## Cl1 H1 Te1 Zr1 (space group #160)
SevenNet-0+D3(BJ) (machine-learned potential) results
cell volume per atom: 18.9 A^3/atom

## Mo1 Re1 S3 Te1 (space group #156), at 3 GPa
r²SCAN+D3(BJ)-ATM results
cell volume per atom: 18.4 A^3/atom

## L12 NbRu3 (space group Pm-3m)
MS2 results
cell volume per atom: 14.4 A^3/atom

## trisodium vanadate (space group #121)
LDA+U results
cell volume per atom: 14.0 A^3/atom

## Sb2Se2Te (space group R3m), +1% uniaxial strain along [0001]
rev-vdW-DF2 results
cell volume per atom: 29.1 A^3/atom
expt.: unstrained Sb2Se2Te (R3m): volume = 28.79 Å³/atom (diffraction)

## Cd1 S3 Te1 Zn3 (space group #8)
r2SCAN results
cell volume per atom: 23.1 A^3/atom

## Ge1 Si5 (space group #156), at 0.5 GPa
PBEsol results
cell volume per atom: 20.3 A^3/atom

## Ca2 Ga1 In1 P2 (space group #99), at 3 GPa
SevenNet-0 (machine-learned potential) results
cell volume per atom: 23.3 A^3/atom

## Cs2 F5 Mo1 O1 (space group #107), -3.6% biaxial strain in the (001) plane
r2SCAN results
cell volume per atom: 20.5 A^3/atom

## BeMgSe2 (space group I-42d)
PET-OMAD-S (machine-learned potential) results
cell volume per atom: 21.0 A^3/atom

## Hf1 Si1 Ti1 (space group #69)
HSE06 results
cell volume per atom: 17.0 A^3/atom

## Pt2 S2 Se4 Ti1 (space group #156), at 4 GPa
HSE06+D3(BJ) results
cell volume per atom: 18.1 A^3/atom